First-principles data

BaMgAu in P-6m2
functional: HSE06
mean atomic volume: 31.9 Å^3/atom

Y2MoO2 in I4/mmm
functional: r2SCAN
remark: not the ground state; doubtful
spin polarization near EF: -36.53 %

Al3GaIn2As6 in C222
functional: r2SCAN
mean atomic volume: 24.6 Å^3/atom

Al3BN2As2 in P3m1
functional: r2SCAN+SOC
mean atomic volume: 14.0 Å^3/atom

ordered MgS0.25Se0.75 in Pm-3m, at 12 GPa
functional: LDA
mean atomic volume: 16.7 Å^3/atom

Hf3C2N in I4/mmm
functional: PBEsol
remark: without LO-TO splitting
ω_max(Γ): 625 cm^-1

CaBaOTe in P6_3mc
functional: BEEF-vdW
remark: without LO-TO splitting
ω_max(Γ): 522 cm^-1

AgMgCa in I4mm
functional: HSE06
lowest q = 0 optical phonon frequency ν_opt (minus sign if imaginary): 113.0 cm^-1

Mg3Zr2 in R-3m, +2% biaxial strain in the (0001) plane
functional: rVV10
mean atomic volume: 24.0 Å^3/atom

Li2Al2SeTe3 in C2
functional: HSE06
mean atomic volume: 28.1 Å^3/atom

NaBaN in I4mm
functional: HSE06
mean atomic volume: 20.6 Å^3/atom

Cu6AgSi in P-6m2
functional: PBEsol
lowest q = 0 optical phonon frequency ν_opt (minus sign if imaginary): 80.88 cm^-1
phonon-limited basal-plane resistivity at 300 K: 9.530 μΩ-cm
c-axis electron-phonon resistivity at 300 K: 5.287 μΩ-cm
electron-phonon coupling strength λ: 0.250
electron MFP at 300 K: 16.17 nm

Cd2MgS3 in I-4m2
functional: r2SCAN
mean atomic volume: 24.4 Å^3/atom

Be4SO3 in Amm2
functional: r2SCAN
static dielectric constant κ: 9.0

Ag2PbO2 (silver plumbite) in C2/c, +2.4% biaxial strain in the (010) plane
functional: HSE06
theoretical E_gap: 2.35 eV

rhombohedral potassium niobate in R3m, +2% biaxial strain in the (0001) plane
functional: SevenNet-0+D3(BJ) (machine-learned potential)
mean atomic volume: 13.7 Å^3/atom
measured: unstrained KNbO3 (P4mm): volume 12.98 Å³/atom (diffraction)

ZnSe (zinc selenide) in R3m
functional: PBEsol
mean atomic volume: 22.4 Å^3/atom
measured: ZnSe (F-43m): volume 22.55 Å³/atom (diffraction)

NaZnAsO4 (sodium zinc arsenate) in I-4
functional: PBEsol+D3(BJ)
remark: doubtful: it includes the strain energy of another functional's geometry
formation energy: -1.56 eV/atom

antiperovskite PdCo3N
functional: HSE06
D(E) averaged from about 0.2 eV below to about 0.2 eV above EF: 0.129 states/eV per atom
spin polarization near EF: -80.73 %
Hill-averaged shear modulus GH: 54.62 GPa
Young's modulus E in the Hill approximation: 150.1 GPa
C11: 285.3 GPa
C12: 156.0 GPa

NaICl2 in P63/mmc
functional: PBEsol
formation energy: -1.09 eV/atom

MgGa2SnN4 in I-42m
functional: PBEsol
average electron effective mass: 0.13 m₀

chalcopyrite magnesium germanium phosphide
functional: vdW-DF
mean atomic volume: 23.8 Å^3/atom

Ca2RbCsAs2 in P4mm
functional: HSE06
theoretical lowest direct bandgap: 2.260 eV

InZrHf2C in P4/mmm, on the lattice of Hf2TiInC
functional: HSE06
lowest q = 0 optical phonon frequency ν_opt (minus sign if imaginary): 133.9 cm^-1